Simulation summary

formula; space group; system; functional; remark; result; expt.
TaNiGe; No. 44; -; PBEsol; -; "reflectance at 589 nm 49.90 %; refractive index at 589 nm 3.840; extinction coefficient at 589 nm 2.690; refractive index at 193 nm 2.107; extinction coefficient at 193 nm 2.227"; -
Ca2CoBiO6; C2/m; -; PBEsol; -; energy of formation -1.85 eV per atom; -
W2FeB2; No. 127; uniaxially strained by +1.5% along [001]; PBEsol; -; net moment 0.33 μB per atom; -
güggenite (MgCu2O3); -; -; r2SCAN; -; volume 9.9 Å³ per atom; volume 9.94 Å³/atom (diffraction)
C2H4S2; No. 33; applied [010]–[100] shear of +2.25%; PBEsol+D3(BJ); doubtful: the cell may not be fully relaxed; mean electron mass 2.43 electron masses; -
filled skutterudite EuRu4Sb12; -; -; PET-OMat-S (machine-learned potential); -; energy of formation -0.28 eV per atom; -
ordered Ti2In0.5Ga0.5; No. 12; -; LDA; doubtful: the average over energy may be far from the value at the Fermi level itself, and can even change the other way; density of states within about 0.2 eV of the Fermi level 0.929 states/eV per atom; -
ordered Y3Sc0.5In0.5N4; No. 12; -; optB88-vdW; -; calculated band gap 0.53 eV; -